Calculated properties

Formula & Space group & System & Functional & Remark & Result & expt. \\
\hline
(110)-oriented HfMoN2O2 surface & C2/m & slab thickness = 3.7 Å & r2SCAN & doubtful: the cells may differ in a second way, such as a distortion that only some of them made, so their differences needn't come from the stated change & calculated direct band gap 1.982 eV & - \\
PbC2O4 & P-1 & 2D sheet, N = 2 layers & LDA & - & valence band maximum below the vacuum level 5.84 eV & - \\
HfTa3C4 & R-3m & neutral nitrogen interstitial defect, (111)-oriented, in-plane biaxial strain of +3%, supercell size 32 atoms & PBE & - & DOS within ~0.4 eV of EF 0.287 states/eV per atom & - \\
open-framework Si (Si24) & - & neutral single vacancy (site 2 of 3), 60 atoms/cell & PBEsol & doubtful & net spin magnetisation per cell 0.348 Bohr magnetons; largest local magnetic moment (spin contribution) 0.043 Bohr magnetons & - \\
PtNiSi2 & Pmn2_1 & - & PBE & - & calculated Eg 0.00 eV & - \\
(110)-oriented TiW2 surface & C2/m & slab thickness = 7.8 Å & PBE & - & workfunction 3.87 eV & - \\
ordered LiZnAs0.75P0.25 & P-43m & - & HSE06 & doubtful: it includes the strain energy of another functional's geometry & mixing enthalpy with respect to F-43m LiZnP and F-43m LiZnAs 3.267 meV/atom & - \\
(11-20)-oriented ordered Cd0.5Zn0.5S surface & P3m1 & slab thickness = 9.8 Å & PBEsol & - & mean nearest-neighbor separation 2.361 angstrom; extent of the slab's atomic coordinates along the surface normal 8.636 angstrom; shortest interatomic contact 2.228 angstrom & - \\
ordered HfS0.5Se1.5 & Pm & 2D sheet, N = 3 layers & LDA & - & hole effective mass (harmonic mean over directions) 0.183 m₀ & - \\
MgMnGe & - & (001)-oriented slab, approx. thickness 13 Å, Al instead of the outermost Mg & PBEsol & - & workfunction 4.68 eV & - \\
(010)-oriented Pb2Si surface & Imm2 & slab thickness = 20.8 Å & PBE & doubtful: the cells may differ in a second way, such as a distortion that only some of them made, so their differences needn't come from the stated change & surface energy -0.11 J/m² & - \\
(11-20)-oriented HfWVC3 surface & P3m1 & slab thickness = 7.8 Å & PBEsol & - & DOS within ~0.2 eV of EF 0.434 states/eV per atom & - \\
ordered GaSe0.625S0.375 & P3m1 & - & r²SCAN+D3(BJ) & - & cell length a 3.690 angstrom; unit-cell parameter c 31.81 angstrom & - \\
(100)-oriented ordered In0.4Al0.6P0.8As0.2 surface & Imm2 & slab thickness = 4.0 Å & PBEsol & - & valence band maximum below the vacuum level 5.74 eV & - \\
(010)-oriented ordered Na0.5Li0.5Ga4 surface & C2/m & slab thickness = 6.3 Å & PBEsol & - & workfunction 3.98 eV & - \\
TiO2 & P3_121 & - & r²SCAN+rVV10 & - & cell volume per atom 16.5 Å3/atom & TiO2 (P42/mnm): volume = 10.40 Å³/atom (diffraction) \\
ordered MoSSe0.5Te0.5 & P3m1 & neutral selenium-on-sulfur antisite (site 1 of 2), -3% biaxial (0001) strain, 24-atom supercell, elemental reference states & SevenNet-0+D3(BJ) (machine-learned potential) & - & formation energy 0.60 eV & - \\
wurtzite GaN & P63mc & neutral N vacancy, 36-atom cell & PBE & - & calculated maximum gap around the Fermi energy 2.066 eV; calculated energy of the lowest unoccupied state relative to the highest occupied state 0.000 eV & undoped GaN (wurtzite, P63mc): band gap = 3.4 eV (at Γ) \\
Mg3Cd3Zn6Se11S & P31m & - & PET-MAD-S 1.6 (machine-learned potential) & - & cell volume per atom 24.8 Å3/atom & - \\
(100)-oriented HfZrC surface & Pmn2_1 & slab thickness = 10.0 Å & LDA & - & calculated Eg 0.00 eV & - \\
(100)-oriented Co3Al8 surface & C2/m & slab thickness = 4.0 Å & PBE & doubtful: it includes the strain energy of another functional's geometry & surface energy 1.60 J/m² & - \\
LuAlO3 & R3c & - & PBEsol & - & cell length a 5.188 angstrom; unit-cell parameter c 12.80 angstrom; density ρ 8.344 g/cc; mean nearest-neighbor separation 1.930 angstrom; average distance from Al to its 6 nearest neighbors 1.900 angstrom & LuAlO3 (perovskite, Pnma): density = 8.34 g/cm³ (single crystal) \\
Al4C2Si & R-3m & (11-20) surface, 3.6 Å film & PET-OMAD-S (machine-learned potential) & - & surface energy 1.32 J/m² & - \\
wolframite InTaO4 & P2/c & (010) surface, 17.4 Å film & LDA & doubtful: it includes the strain energy of another functional's geometry & surface energy 1.06 J/m² & - \\
ordered W0.75Mo0.25O3 & P4mm & - & PBE & - & cell volume per atom 14.4 Å3/atom & - \\
(0001)-oriented alpha-Zr surface & - & slab thickness = 7.7 Å & RPBE & - & workfunction 4.06 eV & Zr (α, P63/mmc): work function = 4.05 eV \\
rhombohedral BiI3 & - & 2D sheet, 1L & revTPSS & - & hole effective mass (harmonic mean over directions) 1.632 m₀ & - \\
Sb2Se2Te & - & arsenic-on-tellurium substitution in a sheet, 14.3% As-doped & PBE+D3 & doubtful: the moment doesn't fit the electron count, so bands are partly filled on this k-mesh & net spin magnetisation per cell 0.855 Bohr magnetons; largest local magnetic moment (spin contribution) 0.087 Bohr magnetons & - \\
Hf3TeSe2S3 & - & 2D sheet & PBEsol & - & calculated Eg 0.44 eV & - \\
GeHf2O6 & C222 & - & MACE-MPA-0 (machine-learned potential) & - & cell volume per atom 22.2 Å3/atom & - \\
CsRbSnF6 & P3m1 & - & PET-MAD-S 1.6+D3(BJ) (machine-learned potential) & - & compression modulus 29 GPa & - \\
B20 RuGe & P213 & (001) surface, 9.7 Å film & PBEsol & - & workfunction 4.67 eV & - \\